{"formula": "SnO", "sg": "Pmn2_1, No. 31", "case": "+2.4% (010) biaxial strain, out-of-plane dimension fixed", "xc": "LDA", "remark": "without LO-TO splitting", "highest zone-center phonon frequency [cm-1]": 480}
{"formula": "Ga2SiTe", "sg": "P3m1, No. 156", "case": "+2% (0001) biaxial strain, out-of-plane dimension fixed", "xc": "LDA", "remark": "without LO-TO splitting", "highest zone-center phonon frequency [cm-1]": 358}
{"formula": "BiPTe2", "sg": "P3m1, No. 156", "xc": "MACE-MPA-0+D3(BJ) (machine-learned potential)", "remark": "without LO-TO splitting", "highest zone-center phonon frequency [cm-1]": 228}
{"formula": "SnSi3Ge4", "sg": "P-4m2", "case": "-0.8% uniaxial strain along [001]", "xc": "PBE", "remark": "without LO-TO splitting", "highest zone-center phonon frequency [cm-1]": 381}
{"formula": "MgZnO2", "sg": "Pmn21", "case": "-2% uniaxial strain along [010]", "xc": "rigid-ion Morse (force field)", "remark": "without LO-TO splitting", "highest zone-center phonon frequency [cm-1]": 652}
{"formula": "wurtzite CuCl", "sg": "P6_3mc, No. 186", "experiment": "CuCl (F-43m): highest zone-centre phonon 173 cm⁻¹ (single crystal, 80 K, Raman)", "xc": "r2SCAN", "remark": "without LO-TO splitting", "highest zone-center phonon frequency [cm-1]": 265}
{"formula": "MgI2", "sg": "R-3m", "case": "-0.8% biaxial strain in the (0001) plane", "xc": "PBE+D3(BJ)", "remark": "without LO-TO splitting", "highest zone-center phonon frequency [cm-1]": 272}
{"formula": "HfTeF2", "sg": "P4/mmm", "xc": "WC", "remark": "without LO-TO splitting", "highest zone-center phonon frequency [cm-1]": 442}
{"formula": "NiAs-type NiTe", "sg": "P63/mmc", "case": "-1.5% biaxial strain in the (0001) plane", "xc": "PBEsol", "remark": "without LO-TO splitting", "highest zone-center phonon frequency [cm-1]": 203}
{"formula": "ZrTaTi2Si4", "sg": "Pmmm, No. 47", "xc": "PET-MAD-S 1.6 (machine-learned potential)", "remark": "without LO-TO splitting", "highest zone-center phonon frequency [cm-1]": 388}
{"formula": "D019 Ti3Ga", "case": "(0001) plane strained biaxially by +0.75%", "xc": "PET-OMat-S (machine-learned potential)", "remark": "without LO-TO splitting", "highest zone-center phonon frequency [cm-1]": 268}
{"formula": "Na3Cl2Br", "sg": "I4/mmm, No. 139", "xc": "PBEsol", "remark": "without LO-TO splitting", "highest zone-center phonon frequency [cm-1]": 184}
{"formula": "SnGeO4", "case": "two-dimensional (2D) nanosheet", "xc": "rigid-ion Morse (force field)", "remark": "without LO-TO splitting", "highest zone-center phonon frequency [cm-1]": 794}
{"formula": "TlAlSb2", "sg": "P-4m2, No. 115", "case": "keeping the InAlSb2 lattice", "xc": "PBEsol", "remark": "without LO-TO splitting", "highest zone-center phonon frequency [cm-1]": 303}
{"formula": "TiNbMo2", "sg": "P2/m, No. 10", "xc": "PET-OMAD-S (machine-learned potential)", "remark": "without LO-TO splitting", "highest zone-center phonon frequency [cm-1]": 263}
{"formula": "Ti2SiGe", "sg": "C2/m, No. 12", "case": "+2% (001) biaxial strain, out-of-plane dimension fixed", "xc": "PBE", "remark": "without LO-TO splitting", "highest zone-center phonon frequency [cm-1]": 308}
{"formula": "FeNi2", "sg": "I4/mmm, No. 139", "xc": "EAM (force field)", "remark": "without LO-TO splitting", "highest zone-center phonon frequency [cm-1]": 262}
{"formula": "ZnIn2S4", "case": "two-dimensional (2D) nanosheet, biaxial in-plane strain ε = +1.2%", "xc": "PET-MAD-S 1.6 (machine-learned potential)", "remark": "without LO-TO splitting", "highest zone-center phonon frequency [cm-1]": 381}
{"formula": "YSc3AlN5", "sg": "Cm, No. 8", "xc": "PET-OMAD-S (machine-learned potential)", "remark": "without LO-TO splitting", "highest zone-center phonon frequency [cm-1]": 658}
{"formula": "Co2NiSi6", "sg": "P-3m1", "case": "-1.2% biaxial strain in the (0001) plane", "xc": "SevenNet-0 (machine-learned potential)", "remark": "without LO-TO splitting", "highest zone-center phonon frequency [cm-1]": 392}
{"formula": "TiSe2O6", "sg": "P2_1/c, No. 14", "case": "(100) plane strained biaxially by +3%", "xc": "SevenNet-0 (machine-learned potential)", "remark": "without LO-TO splitting", "highest zone-center phonon frequency [cm-1]": 848}
{"formula": "YInH6O6", "sg": "P-6, No. 174", "xc": "PBEsol", "remark": "without LO-TO splitting", "highest zone-center phonon frequency [cm-1]": 3637}
{"formula": "TiTaCN", "sg": "Cm", "xc": "PET-MAD-S 1.6 (machine-learned potential)", "remark": "without LO-TO splitting", "highest zone-center phonon frequency [cm-1]": 658}
{"formula": "zinc-blende CdS", "case": "uniaxial strain ∥ [111]: +1%", "experiment": "CdS (F-43m): highest zone-centre phonon 246 cm⁻¹ (film, 4.1 nm, 100 K, in situ resonant Raman)", "xc": "PBE", "remark": "without LO-TO splitting", "highest zone-center phonon frequency [cm-1]": 216}
{"formula": "TiSiO4", "sg": "F-43m, No. 216", "xc": "SevenNet-0+D3(BJ) (machine-learned potential)", "remark": "without LO-TO splitting", "highest zone-center phonon frequency [cm-1]": 1070}
{"formula": "rhombohedral Sb", "case": "uniaxial strain ∥ [1-100]: -2.25%", "experiment": "unstrained Sb (A7 (Sb-I), R-3m): highest zone-centre phonon 149.8 cm⁻¹ (300 K, Raman spectroscopy)", "xc": "SevenNet-l3i5 (machine-learned potential)", "remark": "without LO-TO splitting", "highest zone-center phonon frequency [cm-1]": 151}
{"formula": "GaBNAs", "sg": "P-6m2, No. 187", "case": "uniaxial strain ∥ [11-20]: -1%", "xc": "PBE+D3(BJ)", "remark": "without LO-TO splitting", "highest zone-center phonon frequency [cm-1]": 927}
{"formula": "Au3Cu", "sg": "Pm-3m", "xc": "PET-OMat-S (machine-learned potential)", "remark": "without LO-TO splitting", "highest zone-center phonon frequency [cm-1]": 152}
{"formula": "B2 CoAl", "sg": "Pm-3m", "case": "on the lattice of CoFe", "xc": "PBEsol", "remark": "without LO-TO splitting", "highest zone-center phonon frequency [cm-1]": 358}
{"formula": "SiGe7", "sg": "P-43m, No. 215", "case": "+1.6% (111) biaxial strain, out-of-plane dimension fixed", "xc": "GFN1-xTB (tight binding)", "remark": "without LO-TO splitting", "highest zone-center phonon frequency [cm-1]": 290}
{"formula": "Ge4WSnO8", "sg": "P2/m, No. 10", "xc": "MACE-MPA-0 (machine-learned potential)", "remark": "doubtful: it relaxed to a cell whose proportions differ from the given one's by over 8%; without LO-TO splitting", "highest zone-center phonon frequency [cm-1]": 628}
{"formula": "Ruddlesden-Popper Ba2SnO4", "sg": "I4/mmm", "case": "-3.6% biaxial strain in the (001) plane, other dimensions held", "xc": "vdW-DF-C09", "remark": "without LO-TO splitting", "highest zone-center phonon frequency [cm-1]": 767}